Simulation summary

| Compound | Symmetry | Case | expt. | Method | Remark | Result |
|---|---|---|---|---|---|---|
| tantalum titanium silicide TaTiSi2 | R-3m, #166 | - | - | PET-OMat-S (machine-learned potential) | - | bulk modulus 127 GPa |
| magnesium cadmium zinc oxide MgCd2ZnO4 | Pm, #6 | - | - | r²SCAN | - | formation energy -1.73 eV/atom |
| Ge3Si5 | Cm, #8 | +1.5% isotropic strain within the (100) plane | - | GFN1-xTB (tight binding) | - | volume 24.2 Å³/atom |
| cadmium lead oxide Cd3Pb5O8 | Imm2, #44 | - | - | r²SCAN | doubtful: it includes the strain energy of another functional's geometry | formation energy -1.14 eV/atom |
| L21 AuAgZn2 | - | - | volume = 15.60 Å³/atom (diffraction) | GGA-PBEsol | - | volume 15.2 Å³/atom |
| niobium tungsten molybdenum selenide NbWMo2Se8 | Imm2, #44 | - | - | GFN1-xTB (tight binding) | - | volume 18.9 Å³/atom |
| HfZr3CN3 | R3m, #160 | - | - | PET-OMat-S (machine-learned potential) | - | lowest optical phonon at the zone centre (negative if imaginary) 94.64 cm⁻¹ |
| W3Mo2 intermetallic | Fmmm, #69 | +2% biaxial strain parallel to (001), zero out-of-plane strain | - | GGA-PBE | - | density of states within about 0.2 eV of the Fermi level 0.523 states/eV per atom; energy relative to the unstrained cell 25.19 meV/atom; mean in-plane stress, positive in tension 11.98 GPa |
| RuIrCo intermetallic | Imm2, #44 | - | - | GGA-PBEsol | - | net magnetic moment 0.27 μB/atom |
| Zn5SSe2Te2 | R3m, #160 | - | - | HSE06 | - | calculated smallest direct gap 1.413 eV |
| yttrium lutetium oxide YLuO3 | R-3c, #167 | - | - | GGA-PBEsol | - | lowest optical phonon at the zone centre (negative if imaginary) -198.4 cm⁻¹ |
| gallium aluminum phosphide Ga2AlP3 | P3m1, #156 | - | - | GGA-PBE | - | density 3.440 g/cm³; mean distance to the nearest neighbour 2.382 Å; lattice constant a 3.894 Å; lattice constant c 9.535 Å; mean distance from the P site to its 4 nearest neighbours 2.384 Å |
| copper(II) sulfide (CuS) | P4_2/mmc, #131 | under uniaxial strain of -0.8% in the [100] direction | - | GGA-PBEsol | - | density of states within about 0.2 eV of the Fermi level 0.380 states/eV per atom; mean Fermi velocity 6.385 10⁵ m/s; energy relative to the unstrained cell 0.529 meV/atom |
| InGe2SbTe5 | P3m1, #156 | - | - | MACE-MPA-0 (machine-learned potential) | doubtful: it includes the strain energy of another functional's geometry | formation energy -0.17 eV/atom |
| LiNa2SbI6 | P4/m, #83 | - | - | MS2 | - | calculated smallest direct gap 0.222 eV |
| hexagonal GST-147 | P-3m1, #164 | +1.2% isotropic strain within the (0001) plane | - | HSE03 | - | calculated smallest direct gap 0.347 eV |
| hafnium tantalum niobium carbide HfTa2Nb2C5 | P-1, #2 | chemically ordered, C2/m | - | PET-OMAD-S (machine-learned potential) | - | energy relative to the Cm order -0.227 meV/atom |
| B1 zinc oxide | - | - | ZnO (hexagonal): band gap = 3.2 eV (300 K, direct) | r²SCAN | - | calculated band gap 1.52 eV |
| indium gallium phosphide In3Ga4P7 | R3m, #160 | -4.5% biaxial strain parallel to (0001), zero out-of-plane strain | - | GGA-PBEsol | - | calculated smallest direct gap 0.982 eV |
| wurtzite copper(I) chloride | - | - | CuCl (F-43m): electron mass = 0.5 m_e (quoted handbook value) | revPBE | - | mean electron effective mass 0.29 m_e |
| magnesium gallium oxide Mg2Ga2O5 | P2_1/m, #11 | - | - | GGA-PBE | doubtful | hole mass (harmonic mean over directions) 2.857 m_e |
| indium gallium aluminum phosphide InGaAlP3 | Imm2, #44 | +3% isotropic strain within the (001) plane | - | GFN1-xTB (tight binding) | - | volume 23.7 Å³/atom |
| fresnoite (Ba2TiSi2O8) | - | - | volume = 14.54 Å³/atom (diffraction) | GGA-PBE | - | volume 15.1 Å³/atom |
| fluoroperovskite cesium calcium fluoride | - | - | - | GGA-PBEsol | - | mean electron effective mass 0.44 m_e |
| silver copper indium selenide AgCuIn2Se4 | Fmm2, #42 | - | - | GGA-PBE | - | energy relative to the I-4 order 1.780 meV/atom |
| Pt4CuAl10 intermetallic | I4/mmm, #139 | uniaxial ε_[110] = +2.4%, ε⊥ = 0 | - | LDA | - | calculated band gap 0.00 eV |
| rock-salt TaC | Fm-3m | -1% uniaxial strain along [111] | - | LDA | - | density of states within about 0.2 eV of the Fermi level 0.324 states/eV per atom; mean Fermi velocity 9.299 10⁵ m/s |
| LiNbO3-type zinc metatitanate | - | uniaxial ε_[1-100] = +1.5%, ε⊥ = 0 | - | PET-OMAD-S (machine-learned potential) | - | energy relative to the unstrained cell 2.171 meV/atom; uniaxial stress, positive in tension 4.471 GPa |
| In4P2NSb | R3m | - | - | MACE-MPA-0 (machine-learned potential) | - | shear modulus (Hill average) 19.23 GPa; Young's modulus (Hill average) 52.24 GPa; elastic constant C11 85.16 GPa; elastic constant C12 43.56 GPa; elastic constant C13 47.99 GPa; elastic constant C33 109.2 GPa |
| Ba3Zr2Te7 | I4/mmm | - | - | r²SCAN | - | volume 37.9 Å³/atom |
| Cd8S4Se3Te | Pm, #6 | uniaxial ε_[001] = +2%, ε⊥ = 0 | - | GGA-PBE | - | mean distance to the nearest neighbour 2.629 Å; shortest distance from Cd to its first shell of neighbours 2.575 Å; longest distance from Cd to its first shell of neighbours 2.860 Å |
| gadolinium cobalt antimonide GdCoSb | Pnma, #62 | - | - | PBE+U | - | lattice constant a 7.316 Å; lattice constant b 4.503 Å; lattice constant c 7.556 Å |